[mBEEF] CaS₂Sc (P6₃/mmc): V/N = 20.6 Å3/atom
[DFT-HSE06] AsBaBiO₆Sr (R3): E_form = -1.93 eV per atom
[HISS] Ca2Sb (P4/nmm): V/N = 31.8 Å3/atom [measured: Ca2Sb (I4mm): volume 30.04 Å³/atom (diffraction)]
[SevenNet-l3i5 (machine-learned potential)] Al₃Ga₂N₂P₃ (R3m): c44 = 41.48 GPa, Poisson's ratio νH in the Hill approximation = 0.308, hardness (Vickers, empirical estimate) = 6.111 GPa, aggregate compressional wave velocity VP = 6.533 km/s, transverse elastic wave velocity in the polycrystal = 3.444 km/s, Debye temperature from elastic constants = 449.3 K